Calculated properties

According to r2SCAN+rVV10, B2 TmCd has a bulk modulus of 70 GPa.
At the vdW-DF2 level, double perovskite Cs$_{2}$NaFeCl$_{6}$ shows a formation energy of -1.81 eV/atom.
At the vdW-DF3-opt2 level, MoPt2-type VPt$_{2}$ shows a formation energy of -0.56 eV/atom. Measurements on it find a formation enthalpy of -111.6 kJ/mol (direct synthesis calorimetry at 1473 K).
According to r2SCAN0, fergusonite LaNbO$_{4}$ has a formation energy of -3.49 eV/atom.
At the optB88-vdW level, Si (remark: the same as without the splitting, since it has no polar mode) shows a highest phonon at Γ with LO-TO splitting of 503 cm⁻¹. In the lab, Si (Fd-3m) shows a zone-centre LO phonon of 15.53 THz (diamond).
At the DFT-HSE06 level, Td-WTe$_{2}$ shows a calculated band gap of 0.00 eV. As measured, WTe2 (1T' monolayer, Pmn21) has a band gap of 0.06 eV (monolayer, film, doped, ARPES).
According to DFT-HSE06, rock-salt BaTe [Fm-3m] has a calculated least direct gap of 2.72 eV.
At the G₀W₀@HSE06 level, cooperite (PtS) (based on the r2SCAN crystal structure) shows a calculated least direct gap of 1.89 eV. When it is measured, the optical gap is 0.8 eV (tetragonal, B17, polycrystal).
According to DFT-r2SCAN, α-Li$_{2}$IrO$_{3}$ has a spin moment of Ir of 0.48 μB. As measured, Li2IrO3 (C2/m) has an ordered moment of 0.4 μB (for Ir, 5.9 K, neutron powder diffraction).
According to r2SCAN+rVV10, beta-tungsten oxide (W$_{10}$O$_{29}$) has a spin moment of W of 0.00 μB.
At the DFT-PBEsol level, alpha-SnS [Pnma] shows a static dielectric constant of 44.9. As measured, it has a static permittivity of 32 (orthorhombic, distorted NaCl).
According to AM05, A15 Cr$_{3}$Si has a bulk modulus of 268 GPa.
According to QSGW with the vertex, beta-SrCN$_{2}$ (based on the r2SCAN crystal structure) has a calculated least direct gap of 6.97 eV.
According to r2SCAN0, monoclinic Cs$_{2}$SnP$_{2}$Se$_{6}$ [#14] has a volume of 34.6 Å³/atom. As measured, Cs2SnP2Se6 (P21/c) has a volume of 32.97 Å³/atom (293 K, diffraction).
At the r2SCAN0 level, trigonal Ca$_{3}$Ga$_{3}$TaSi$_{2}$O$_{14}$ [#150] shows an elastic constant C33 of 242 GPa, an elastic constant C44 of 35.9 GPa and an elastic constant C66 of 43.9 GPa. In experiments on Ca3Ga3TaSi2O14 (P321), the C33 is 218.3 GPa (4.2 K, ultrasonic pulse-echo), the C44 is 39.02 GPa (4.2 K, ultrasonic pulse-echo) and the C66 is 38.3 GPa (4.2 K, ultrasonic pulse-echo).
At the r2SCAN+rVV10 level, Al2SiO4(OH)2 [Pnma] shows a cohesive energy of 5.76 eV per atom.
According to DFT-PBEsol, C40 VSi2 [P6422] has a volume of 12.4 Å³/atom. In the lab, VSi2 (P6422) shows a volume of 12.82 Å³/atom (diffraction).
At the optB88-vdW level, B20 FeGe [P213] shows a volume of 12.7 Å³/atom. In the lab, FeGe (P213) shows a volume of 12.89 Å³/atom (diffraction).
At the MS2 level, Bi2CdS4 [C2/m] shows a formation energy of -0.45 eV/atom.
At the r2SCAN0 level, infinite-layer LaNiO$_{2}$ shows an isotropic shear modulus of 88.5 GPa, an isotropic Young's modulus of 225 GPa, an isotropic Poisson's ratio of 0.270, an elastic constant C11 of 350 GPa, an elastic constant C12 of 141 GPa and an elastic constant C13 of 66.0 GPa.
At the RPBE level, bixbyite In2O3 [Ia-3] (remark: of the electrons alone, at long wavelengths) shows a refractive index of 2.25 and a birefringence of 0.000. As measured, In2O3 (Ia-3) has a refractive index of 2.0778 (at 643.8 nm, minimum-deviation prism).
At the PBE+D3 level, BiCu3S3 [P212121] (remark: it relaxed far from the starting structure) shows a highest phonon at Γ with LO-TO splitting of 362 cm⁻¹.
At the DFT-r2SCAN level, orthorhombic La$_{4}$FeSb$_{2}$Se$_{10}$ [#57] shows a volume of 25.7 Å³/atom. Experimentally, it has a volume of 25.19 Å³/atom (293 K, diffraction).
According to r2SCANh, BGO (Bi$_{4}$Ge$_{3}$O$_{12}$) has a calculated least direct gap of 5.00 eV. When it is measured, the band gap is 4.1 eV (eulytite, 298 K, approximate value).